Simulation summary

DFT-PBE run on KPd₃As₄ (P6/mmm) finished: calculated band-gap energy = 0.00 eV
r2SCAN+rVV10 run on Sr2AgPBr2 (R-3m) finished: calculated band-gap energy = 0.97 eV
DFT-HSE06 run on Cs₂PdAs₂ (Cmcm) finished: calculated band-gap energy = 0.00 eV
DFT-r2SCAN run on NiMnN (P4/mmm) finished: calculated band-gap energy = 0.00 eV
G0W0 with spin-orbit coupling run on CsSbSe2 (P21/c) finished: calculated band-gap energy = 2.37 eV
r2SCAN+rVV10 run on Cs₄PtAu₃ (C2/m) finished: calculated band-gap energy = 0.00 eV
rev-vdW-DF2 run on PbBr2 (P-3m1) finished: calculated band-gap energy = 2.31 eV [experiment: PbBr2 (Pnma): band gap 4.1 eV (8 K, two-photon excitation spectroscopy)]
DFT-HSE06 run on TlPaO₄ (R3̄m) finished: calculated band-gap energy = 2.84 eV
r2SCAN+rVV10 run on BaC4O4 (I4/mcm) finished: calculated band-gap energy = 3.03 eV
DFT-r2SCAN run on Sc₂OsPt (Fm3̄m) finished: calculated band-gap energy = 0.00 eV
DFT-HSE06 run on KAlO₂ (P4₁2₁2) finished: calculated band-gap energy = 5.64 eV
DFT-HSE06 run on InOBr (Pmmn) finished: calculated band-gap energy = 3.32 eV
DFT-HSE06 run on HgI₂ (P3̄m1) finished: calculated band-gap energy = 1.99 eV [experiment: HgI2 (tetragonal, P42/nmc): band gap 2.13 eV (298 K)]
DFT-PBEsol run on TiReTc (Cmcm) finished: calculated band-gap energy = 0.00 eV
r2SCAN+rVV10 run on β-MgH₂ (Pa3̄) finished: calculated band-gap energy = 3.19 eV
DFT-r2SCAN run on RbNa₂Nb₃O₉ (P3c1) finished: calculated band-gap energy = 2.99 eV
DD-RSH-CAM with spin-orbit coupling run on Mg₉Se₈I₂ (R3̄m) finished: calculated band-gap energy = 2.70 eV
DFT-HSE06 run on Ta3SeI7 (P63mc) finished: calculated band-gap energy = 1.25 eV
TASK run on BaSrZn₂O₄ (Amm2) finished: calculated band-gap energy = 3.71 eV
r2SCAN+rVV10 run on InHf₂N₃ (R3̄m) finished: calculated band-gap energy = 0.00 eV
DFT-r2SCAN run on NbVO₅ (Pna2₁) finished: calculated band-gap energy = 2.37 eV
r2SCAN+rVV10 run on InTiO(PO₄) (Pna2₁) finished: calculated band-gap energy = 1.59 eV
r2SCAN+rVV10 run on CsK₂As (Fm3̄m) finished: calculated band-gap energy = 1.61 eV
DFT-r2SCAN run on Sb(SO4)Cl (P21/m) finished: calculated band-gap energy = 4.23 eV